First-principles data

Compound & Space group & System & expt. & Method & Remark & Result \\
\hline
MgY2O4 & Imma & neutral Mg vacancy, 28-atom cell & - & PBE0 & doubtful: the cell, or its vacuum, may be too small for this result & calculated widest gap near the Fermi level 2.741 eV; calculated gap between filled and empty levels 2.675 eV \\
RbZnInAs$_2$ & C2/m, monoclinic & Cd$_\text{Zn}$, 1 out of 6 & - & DD-r2SCANH & - & calculated widest gap near the Fermi level 1.260 eV; calculated gap between filled and empty levels 1.260 eV \\
Cd$_4$ZnSSe$_4$ & R3m, rhombohedral & V$_\text{Cd}^{0}$ (site 4 of 4), supercell of 30 atoms & - & LC-ωPBE & doubtful: the moment doesn't fit the electron count, so bands are partly filled on this k-mesh & calculated widest gap near the Fermi level 2.084 eV; calculated gap between filled and empty levels 0.000 eV; net spin moment of the cell 1 μB; largest spin moment on one atom 0.546 μB \\
CaGa$_4$O$_7$ & C2/c, monoclinic & Sn$_\text{Ga}$ (site 1 of 2), 1 out of 8 & - & r2SCAN+rVV10 & - & calculated widest gap near the Fermi level 2.879 eV; calculated gap between filled and empty levels 0.000 eV \\
RbSb & P21/c & Bi substituting for Sb (8-fold site), 1 in 16 & undoped RbSb (phase not stated): band gap = 0.88 eV & MS-PBEl & - & calculated widest gap near the Fermi level 0.878 eV; calculated gap between filled and empty levels 0.878 eV \\
Cd$_4$P$_7$Te & P1, triclinic & pair in the middle configuration & - & r2SCAN+rVV10 & - & calculated widest gap near the Fermi level 0.753 eV; calculated gap between filled and empty levels 0.753 eV \\
SnC2O4 & C2/c & Pb substituting for Sn, 1 in 6 & - & DSH & - & calculated widest gap near the Fermi level 5.217 eV; calculated gap between filled and empty levels 5.217 eV \\
n = 2 Ruddlesden–Popper Sr$_3$Ti$_2$O$_7$ & - & - & band gap = 3.44 eV (powder, 295 K, diffuse reflectance) & HSE06 & - & calculated widest gap near the Fermi level 3.411 eV; calculated gap between filled and empty levels 3.411 eV \\
Cd$_4$Hg$_3$S$_6$Se & R3m, rhombohedral & V$_\text{S}^{0}$ (site 1 of 6), supercell of 42 atoms & - & HISS & - & calculated widest gap near the Fermi level 1.064 eV; calculated gap between filled and empty levels 1.064 eV \\
GaAl$_2$Sb$_3$ & P2, monoclinic & - & - & LDA & - & calculated widest gap near the Fermi level 0.564 eV; calculated gap between filled and empty levels 0.564 eV \\
Tl6SI4 & P4/mnc & In substituting for Tl (site 1 of 2), 1 in 24 & undoped Tl6SI4 (P4/mnc): band gap = 2.1 eV & r2SCAN & - & calculated widest gap near the Fermi level 1.783 eV; calculated gap between filled and empty levels 1.783 eV \\
Zn2SiO4 & I-42d & Zr substituting for Zn, 1 in 8 & undoped Zn2SiO4 (willemite, R-3): band gap = 5.4 eV & PBEsol & - & calculated widest gap near the Fermi level 1.619 eV; calculated gap between filled and empty levels 1.619 eV \\